orthorhombic ordered Ta₀.₅Nb₀.₅Au₂ (Cmmm, #65) was studied in r2SCAN+SOC, where its volume equals 17.0 Å^3/atom. Within DFT-PBEsol, tetragonal Sc₃PdO (I4/mcm, #140) (remark: without LO-TO splitting) is found to have a highest Γ-point phonon frequency of 429 cm-1. A (010) thin film of TiTaO₄ (slab thickness of about 11 Å, indexed in the ordered cell, O atoms nearest the surface replaced with S) was studied in DFT-r2SCAN, where its work function Φ equals 5.23 eV. The (001) surface of YbPdZn (Pnma) (3.9 Å film) was studied in DFT-r2SCAN (remark: doubtful: the average over energy may be far from the value at the Fermi level itself, and can even change the other way), where its DOS within ~0.2 eV of E_F equals 7.698 states/eV per atom. Within DFT-HSE06, Se at the Si position in stishovite (silica) (1/8 substitution) is found to have a calculated largest E_g near the Fermi energy of 4.222 eV and a calculated HOMO-LUMO energy gap ΔE_HL of 4.222 eV. As measured, undoped SiO2 (P42/mnm) has an optical gap of 8.75 eV (single crystal, 290 K, optical absorption threshold). The (010) surface of YS2 (C2/m) (6.4 Å film) was studied in DFT-PBEsol, where its ionization potential equals 4.67 eV. tetragonal Mg₇Sc (I4/mmm, #139) was studied in DFT-PBEsol, where its DOS within ~0.4 eV of E_F equals 0.555 states/eV per atom. An isolated sheet of Cu₂ZrS₃ was studied in DFT-r2SCAN, where its ionization potential equals 5.45 eV. Within DFT-r2SCAN, tetragonal Ta₂MoSi₂ (P4/mbm, #127) is found to have a DOS within ~0.4 eV of E_F of 0.542 states/eV per atom. Within HSEsol, tetragonal YZnSn₂(100) (P4/nmm, #129) (thickness t = 6.5 Å) is found to have a work function Φ of 4.29 eV. Within r2SCAN+rVV10, tetragonal ordered Mg₀.₅Zn₀.₅O (P4/nmm, #129) is found to have a formation energy per atom of -2.31 eV/atom. trigonal RaCa₂Sb₂ (P-3m1, #164) was studied in DFT-PBEsol, where its m_h* (harmonic average over directions) equals 0.487 mₑ, its Hill-averaged shear modulus G_H equals 17.34 GPa, its VRH Young's modulus equals 43.98 GPa, its C11 equals 53.83 GPa and its C12 equals 24.80 GPa. Within DFT-PBEsol, monoclinic Ca₂Ge₃O₈(110) (C2/m, #12) (thickness t = 15.4 Å) is found to have an E_surf of 0.99 J m-2. A (001) thin film of GeO₂ (germanium dioxide) (thickness ~10 Å, S replacing the outermost O atoms) was studied in HISS, where its conduction band minimum below the vacuum level equals 4.58 eV. Fe4Pt2Pd2GaSi2Ge (I4mm) was studied in SevenNet-0 (machine-learned potential), where its polycrystalline shear wave velocity equals 1.548 km s⁻¹ and its Debye temperature Θ_D from the average sound velocity equals 221.7 K. Sn at the Ga position (4-fold site) in orthorhombic YRh₂Ga₂ (Cmme, #67) (1/12 substitution) was studied in DFT-HSE06, where its DOS within ~0.4 eV of E_F equals 0.386 states/eV per atom.